| Crystal | Space group | System | Method | Calculated VBM–CBM gap [eV] | experimental value |
|---|---|---|---|---|---|
| 4H-SiC | - | uniaxially strained by -0.5% along [0001] | HSE06@PBE | 3.20 | unstrained SiC (4H, P63mc): band gap 3.26 eV (below 5 K) |
| Pt₆GeSi₂ | P6̄ | biaxially strained by +1.5% in the (0001) plane | DFT (r2SCAN) | 0.00 | - |
| YAl₃N₄ | Cmmm | biaxially strained by +3% in the (001) plane, cell otherwise fixed | PBE0@PBE | 3.71 | - |
| CdMnTe₂ | Cm | - | DFT (LDA) | 0.77 | CdMnTe2 (alloy, F-43m): band gap 2.2 eV (293 K, optical absorption edge) |
| GaAs | - | biaxially strained by +1% in the (001) plane | DFT (r2SCAN) | 0.78 | unstrained GaAs (cubic, F-43m): band gap 1.4 eV (298 K) |
| YScPb | I4/mmm | at the lattice parameters of YScGe | DFT (r2SCAN) | 0.00 | - |
| Ta₃Mo₂C₅ | Immm | biaxially strained by -1% in the (100) plane | DFT-PBE | 0.00 | - |
| ordered Ge₀.₂₅Si₀.₇₅O₂ | Fmm2 | - | HSE06@PBE | 6.65 | - |